Computed values

orthorhombic IF<sub>5</sub> (iodine pentafluoride) in #36, +3% biaxial strain in the (001) plane by r²SCAN+D3(BJ) → cell volume per atom 16 Å^3/atom; vs experiment: unstrained IF5 (C2/c): volume = 15.91 Å³/atom (diffraction)
monoclinic Co<sub>2</sub>RhIr<sub>5</sub>Zr<sub>8</sub> in #8 by hybrid DFT (HSE06) → DOS within ~0.4 eV of E<sub>F</sub> 0.454 states/eV per atom